Computed values

Formula; Space group; Case; Functional; Remark; Result; measured
Cs2BaCaZnSe4; Cm, #8; under biaxial strain of +1% in the (010) plane; GGA-PBEsol; -; "min. optical phonon freq. at Γ (imag. as negative) 26.07 cm⁻¹; mean high-frequency relative permittivity 4.626; static refractive index n(0) averaged over directions 2.151"; -
Y2CuGa; Fm-3m, #225; -; r2SCAN meta-GGA; -; "unit-cell edge length a 7.060 Å; calculated density 5.873 g/cm3; mean nearest-neighbour distance 3.057 Å"; -
CuAl2-type Ta2Ni; -; under biaxial strain of -1% in the (100) plane; SevenNet-l3i5 (machine-learned potential); -; min. optical phonon freq. at Γ (imag. as negative) 85.89 cm⁻¹; -
LaGaSe2; P2_1, #4; -; HSE06 hybrid DFT; -; "shortest Ga–X distance (X in the first shell) 2.496 Å; longest Ga bond length in the first coordination shell 3.288 Å"; -
Hf3Se5Te; P3m1, #156; -; rVV10; -; average volume per atom 26.7 A^3/atom; -
Sc2ZnIn; P4/mmm, #123; -; GGA-PBEsol; -; average volume per atom 19.7 A^3/atom; -
TiHfZr2; Cmmm; -; PET-MAD-S 1.6 (machine-learned potential); -; formation energy from the elements 0.09 eV/atom; -
Ra2SrWO6; C2/m, #12; -; r2SCAN meta-GGA; -; "min. optical phonon freq. at Γ (imag. as negative) 30.34 cm⁻¹; mean high-frequency relative permittivity 4.116; static refractive index n(0) averaged over directions 2.029"; -
RhSn2; Fm-3m, #225; under biaxial strain of +1% in the (001) plane; PBEsol+DMFT; -; calculated energy band gap 0.00 eV; unstrained RhSn2 (C16, I4/mcm): band gap = 0 eV (a metal, no gap)
BiSb3Te6; Pm, #6; -; r2SCAN+D3(BJ); -; "calculated density 6.669 g/cm3; mean nearest-neighbour distance 3.013 Å; unit-cell edge length a 7.470 Å; unit-cell parameter b 4.305 Å; c-axis lattice parameter 10.67 Å; β (conventional cell) 103.5 deg"; -
RbIn2TlSe4; P-6m2, #187; -; r2SCAN meta-GGA; -; "min. optical phonon freq. at Γ (imag. as negative) 33.09 cm⁻¹; mean high-frequency relative permittivity 7.685; static refractive index n(0) averaged over directions 2.772"; -
Mg4Te3O; P-43m; -; HSE06 hybrid DFT; -; electron effective mass 0.19 m_e; -
CaPdF6; Fm-3m, #225; +3% biaxial strain in (111), no Poisson relaxation; GGA-PBEsol; without LO-TO splitting; highest phonon wavenumber at q = 0 (without LO–TO splitting) 582 cm⁻¹; -
LaCdSi; P63/mmc; -; PET-OMat-S (machine-learned potential); -; min. optical phonon freq. at Γ (imag. as negative) 49.04 cm⁻¹; -
Mo3Al2Cu3; P-4m2, #115; -; BEEF-vdW; -; density of states within about 0.2 eV of the Fermi energy 0.622 states/eV per atom; -
Sr2SnGaSi; Pm; -; r2SCAN meta-GGA; -; average Ga-site bond length (2 nearest neighbors) 2.415 Å; -
Pd4AgGaP; P4/mmm, #123; keeping the Pd4CuGaP lattice; HSE06 hybrid DFT; -; density of states within about 0.2 eV of the Fermi energy 0.388 states/eV per atom; -
V6C3N; R3, #146; -; GGA-PBEsol; -; "min. optical phonon freq. at Γ (imag. as negative) 172.9 cm⁻¹; phonon-limited basal-plane resistivity at room temperature 89.48 uOhm cm; ρph(300 K) along c 39.90 uOhm cm; electron-phonon coupling constant λ 0.746; electron mean free path (EMFP) at room temperature 1.989 nm"; -
TiSe2; Fd-3m, #227; -; LC-ωPBE; -; calculated min. direct gap 3.691 eV; TiSe2 (P-3c1): band gap = 0.15 eV (film, 1 layer, 10 K, ARPES)
RbCsSe; P4/nmm; -; HSE06 hybrid DFT; -; average volume per atom 44.3 A^3/atom; -
HfSnPtSe6; R3; -1.2% biaxial strain in the (0001) plane; PET-OMat-S+D3(BJ) (machine-learned potential); -; average volume per atom 23.4 A^3/atom; -
ilmenite ZnSnO3; -; under biaxial strain of +1.5% in the (0001) plane; r2SCAN meta-GGA; -; calculated energy band gap 2.04 eV; unstrained ZnSnO3 (R-3): band gap = 3.7 eV (powder, optical absorption)
ordered Mg0.4Cd0.6S0.2Se0.8; R3m, #160; -; HSE06 hybrid DFT; -; calculated energy band gap 2.03 eV; -
CaScTaPt2; I-4m2, #119; -; HISS; -; average volume per atom 21.5 A^3/atom; -